Computed values

formula; space group; case; theory; remark; result; lab value
rhombohedral Cd2O6SrTe; R-3, rhombohedral; -; optPBE-vdW; -; volume 15 Å³ per atom; -
rhombohedral GaLa2Te; R-3m, rhombohedral; -; PET-MAD-S 1.6 (machine-learned potential); -; bulk modulus 51 GPa; -
rhombohedral Ga3O7V; R3m, rhombohedral; -; DFT (r2SCAN); -; calculated band gap 3.7 eV; -
ZnCdSSe; Cm; at 1 GPa; r2SCAN0; -; calculated smallest direct gap 3.123 eV; Cd0.5Zn0.5S0.5Se0.5 (wurtzite, P63mc): band gap 2.43 eV (film, 300 K, optical transmission)
trigonal CaO6PbW; P312, trigonal; same cell size and shape as SrPbWO6; DFT (PBEsol); -; "mean electronic relative permittivity 5.447; long-wavelength refractive index (mean over directions) 2.334"; -
stannite-type Cu2MnSe4Sn; -; biaxially strained by +2% in the (001) plane; DFT (PBEsol); without LO-TO splitting; highest zone-center phonon 227 cm⁻¹; -
K4Na3LiS2Se2; Fmm2; -; r2SCAN+SOC; -; "hole mass (harmonic mean over directions) 1.450 m_e; energy of mixing from K2Li2SSe and K2Na2SSe in the P4mm structure 11.72 meV/atom"; -
trigonal AgInMgSn; P3m1, trigonal; -; optB86b-vdW; -; calculated band gap 0.0 eV; -